Simulation summary

PBEsol run on monoclinic Co2Ge4IrNi (space group Pm) finished: ⟨d⟩ from the Ir site to its 10 NNs = 2.617 Å
r2SCAN+rVV10 run on monoclinic PtS10Ti4 (space group C2/m) finished: ⟨d⟩ from the Ti site to its 6 NNs = 2.425 Å
HSE06 run on orthorhombic AlGaN3Y (space group Imm2) finished: calculated energy band gap = 2.6 eV
EAM (force field) run on hexagonal Pd7Ti (space group P-6m2) finished: GH = 42.30 GPa, Young's modulus (Voigt–Reuss–Hill average) = 117.1 GPa, C11 = 230.7 GPa, C12 = 148.2 GPa, C13 = 119.7 GPa, C33 = 283.5 GPa
SevenNet-l3i5 (machine-learned potential) run on TiCo5Al4 (space group P4/mmm), +2% uniaxial strain along [110] finished: atomic volume = 12 Å³ per atom
MACE-MPA-0+D3(BJ) (machine-learned potential) run on monoclinic AgCuGa2S3Te (space group Cm) (remark: without LO-TO splitting) finished: highest optical phonon frequency at Γ = 313 cm-1
HSE06 run on Ca2MnSbO6 (space group C2/m), +1.2% shear strain between [001] and [010] (remark: not the ground state) finished: mean nearest-neighbor separation = 1.995 Å, shortest Sb nearest-neighbour distance = 1.940 Å, maximum first-shell bond length around antimony = 1.999 Å
SevenNet-l3i5 (machine-learned potential) run on tetragonal As2Co2La (space group I4/mmm) finished: atomic volume = 17 Å³ per atom [measured: volume = 17.21 Å³/atom (298 K, diffraction)]